| compound | space group | system | experiment | method | remark | result |
|---|---|---|---|---|---|---|
| rhombohedral Ta₂NiAl₃ | R3̄m | - | - | r²SCAN | - | formation energy -0.52 eV/atom |
| orthorhombic CN | Pnnm | uniaxially strained by -0.5% along [010] | unstrained CN (Pbca): highest zone-centre phonon 2340 cm⁻¹ (20 K, Raman spectroscopy) | PBEsol | without LO-TO splitting | highest zone-center phonon 1332 cm-1 |
| monoclinic Zn₇S₂Se₂Te₃ | C2/m | - | - | r²SCAN | - | volume 20.4 Å³/atom |
| rhombohedral MgB₂SiO₆ | R3̄ | - | - | MACE-MPA-0 (machine-learned potential) | - | shear modulus (Hill average) 106.2 GPa; Young's modulus (Hill average) 263.2 GPa; elastic constant C11 444.8 GPa; elastic constant C12 112.3 GPa; elastic constant C13 56.07 GPa; elastic constant C33 252.1 GPa |
| tetragonal Hg₂SnSiAs₄ | I4̄ | biaxial ε_∥ = -1%, (001) plane | - | PBEsol | - | lowest optical phonon at the zone centre (negative if imaginary) 22.74 cm⁻¹ |
| V2Ni | Fmmm | - | - | HSE06 | - | bulk modulus 218 GPa |
| hexagonal TaB₂ | - | uniaxially strained by -3% along [112̄0] | unstrained TaB2 (P6/mmm): band gap 0 eV (metallic, no gap) | rMS-RPBEl | - | calculated band gap 0.00 eV |
| rhombohedral Ga₄AlP₂Sb₃ | R3m | - | - | r²SCAN | - | density 4.809 g/cm³; mean distance to the nearest neighbour 2.479 Å; lattice constant a 4.148 Å; lattice constant c 50.97 Å; mean distance from the Sb site to its 4 nearest neighbours 2.604 Å |
| hexagonal Ti₄AgSiN₂ | P6̄m2 | - | - | r2SCAN+SOC | - | volume 12.9 Å³/atom |
| monoclinic Na₂ThBr₂I₄ | C2/m | - | - | PBEsol | - | volume 42.2 Å³/atom |
| Mg3ZnS3Te | R3m | - | - | r²SCAN | without LO-TO splitting | highest zone-center phonon 333 cm-1 |
| La4Ti2MgZnN2 | I4/mmm | - | - | r²SCAN | - | magnetic moment 0.32 μB/atom |